Calculated properties

CaYAsS (space group R3m); DFT-PBEsol (remark: without LO-TO splitting); highest optical phonon frequency at Γ 237 1/cm
Ba2SiO4 (space group Fddd); DFT-r2SCAN; calculated density 4.978 g/cm^3; average nearest-neighbor distance 1.938 angstrom; a 6.718 angstrom; cell parameter along the b axis 10.59 angstrom; lattice parameter c 13.75 angstrom; average distance from the Ba site to its 6 nearest neighbors 2.695 angstrom [measured: Ba2SiO4 (Pnma): density 5.4 g/cm³]
MoN2F4 (space group P-1), at 4 GPa; DFT-HSE06; largest on-site spin moment 1.215 Bohr magnetons
Ti3Al (space group I4/mmm); DFT (LDA); mean atomic volume 15.6 Å3/atom [measured: Ti3Al (P63/mmc): volume 16.72 Å³/atom (300 K, diffraction)]